crystal; symmetry; system; method; result; observed
alpha-molybdenum trichloride; -; -; rVV10; "lattice parameter a 6.147 Å; b-axis length 9.855 Å; lattice parameter c 6.303 Å"; a = 6.112, b = 9.782, c = 6.315 Å (300 K, powder X-ray diffraction, on the paper's own axes)
SnO2; I-42d; -; r²SCAN; "lattice parameter a 5.788 Å; lattice parameter c 8.051 Å"; -
Sn₂BiSb₃Te₈; Pm, #6; -; rev-vdW-DF2; "lattice parameter a 7.600 Å; b-axis length 4.387 Å; lattice parameter c 14.11 Å; density ρ 6.576 g/cm3; avg. NN distance rNN 3.079 Å; β (conventional cell) 100.3 deg"; -
chalcopyrite copper indium diselenide; I4̄2d, #122; -; GGA-PBE; "lattice parameter a 5.869 Å; lattice parameter c 11.81 Å; density ρ 5.492 g/cm3; avg. NN distance rNN 2.498 Å; shortest interatomic distance 2.444 Å"; a = 5.784, c = 11.627 Å (powder), density 5.77 g/cm³ (chalcopyrite)
ordered AlP₀.₆As₀.₄; R3m, #160; -; GGA-PBEsol; "lattice parameter a 3.927 Å; lattice parameter c 48.09 Å"; -
Ni₂Zn₃Si; Fd3̄m, #227; -; GGA-PBE; lattice parameter a 10.74 Å; a = 10.718 Å (eta (unfilled Ti2Ni type))
Pd2As; P-62m; -; r²SCAN; "lattice parameter a 6.683 Å; lattice parameter c 3.645 Å"; a = 6.65, c = 3.583 Å (X-ray diffraction)
B₄C₂TeSe; -; freestanding sheet; GGA-PBEsol; "lattice parameter a 2.954 Å; avg. NN distance rNN 1.761 Å; thickness d from the bottommost to the topmost atom 3.296 Å; average distance from Te to its 3 nearest neighbors 2.315 Å; average distance from Se to its 3 nearest neighbors 1.989 Å"; -
SnSi7; P-43m; P substituting for Si (next to 4 Si), 1 in 28; r²SCAN; "lattice parameter a 5.565 Å; average nearest-neighbor distance at the 4-coordinate dopant site 2.357 Å; relative change in volume per atom -0.711 %"; -
CdSn₅S₆; Pm, #6; In_Sn center (site 3 of 5), substituted fraction x = 1/10; rVV10; "lattice parameter a 6.000 Å; b-axis length 4.063 Å; lattice parameter c 12.36 Å; average nearest-neighbor distance at the 3-coordinate dopant site 2.749 Å; relative change in volume per atom -0.969 %"; -
ordered In₀.₆Ga₀.₄As; Cm, #8; -; r²SCAN; "lattice parameter a 7.270 Å; b-axis length 4.197 Å; lattice parameter c 17.35 Å"; -
silica; -; film, in (001) orientation,, ~9 Å thick; GGA-PBEsol; "lattice parameter a 7.091 Å; b-axis length 7.091 Å; avg. NN distance rNN 1.592 Å; thickness d from the bottommost to the topmost atom 7.907 Å"; -
Cs₂YAsSe; P6̄m2, #187; -; GGA-PBEsol; "lattice parameter a 4.728 Å; lattice parameter c 11.01 Å; density ρ 3.964 g/cm3; avg. NN distance rNN 3.112 Å; average distance from Y to its 3 nearest neighbors 2.730 Å"; -
CsNbWO6; Imma; -; GGA-PBEsol; "lattice parameter a 7.305 Å; b-axis length 7.375 Å; lattice parameter c 10.41 Å"; -
Rh₃Si₂; P3̄m1, #164; -; GGA-PBEsol; "lattice parameter a 3.958 Å; lattice parameter c 5.039 Å; density ρ 8.865 g/cm3; avg. NN distance rNN 2.399 Å; shortest interatomic distance 2.375 Å"; -
GaBi; P4/nmm; Cd substituting for Ga, 6.25% Cd; GGA-PBE; "lattice parameter a 4.683 Å; lattice parameter c 5.056 Å; average nearest-neighbor distance at the 8-coordinate dopant site 3.172 Å; relative change in volume per atom 0.516 %"; -
In2GaAlO6; P1; -; GGA-PBEsol; "lattice parameter a 3.127 Å; b-axis length 6.266 Å; lattice parameter c 6.399 Å"; -
ordered Ta₀.₆Nb₀.₄C; R3̄m, #166; Hf_Ta center (site 1 of 2), 11.1% Hf doping; GGA-PBE; "lattice parameter a 3.174 Å; lattice parameter c 38.89 Å; average nearest-neighbor distance at the 6-coordinate dopant site 2.270 Å; relative change in volume per atom 0.672 %"; -
TaW₂Mo₂C₅; P3m1, #156; -; GGA-PBEsol; "lattice parameter a 2.916 Å; lattice parameter c 14.15 Å"; -
Ba₂Sb; I4/mmm, #139; -; GGA-PBE; "lattice parameter a 5.288 Å; lattice parameter c 19.04 Å; density ρ 4.945 g/cm3; avg. NN distance rNN 3.585 Å; shortest interatomic distance 3.544 Å"; a = 5.22, c = 18.46 Å (La2Sb type, X-ray diffraction), density 5.23 g/cm³ (La2Sb type, X-ray diffraction)
TlInClBr; P4mm, #99; -; GGA-PBE; "lattice parameter a 3.968 Å; lattice parameter c 8.006 Å; density ρ 5.724 g/cm3; avg. NN distance rNN 3.276 Å; average distance from Cl to its 14 nearest neighbors 3.654 Å"; -
ordered Hf₀.₅Ti₀.₅Ga₂; I4̄m2, #119; In_Ga center (next to 6 Ga, 2 Hf and 4 Ti), substituted fraction x = 1/16; GGA-PBEsol; "lattice parameter a 3.976 Å; lattice parameter c 24.79 Å; average nearest-neighbor distance at the 12-coordinate dopant site 2.875 Å; relative change in volume per atom 1.814 %"; -
InBNP; P3m1, #156; -; GGA-PBEsol; "lattice parameter a 3.340 Å; lattice parameter c 5.678 Å; density ρ 5.166 g/cm3; avg. NN distance rNN 1.815 Å; average distance from P to its 3 nearest neighbors 2.056 Å"; -
Ga₃As₂Sb; P3m1, #156; Se_As center (site 1 of 2), substituted fraction x = 1/8; r²SCAN; "lattice parameter a 4.161 Å; lattice parameter c 10.10 Å; average nearest-neighbor distance at the 4-coordinate dopant site 2.605 Å; relative change in volume per atom 1.716 %"; -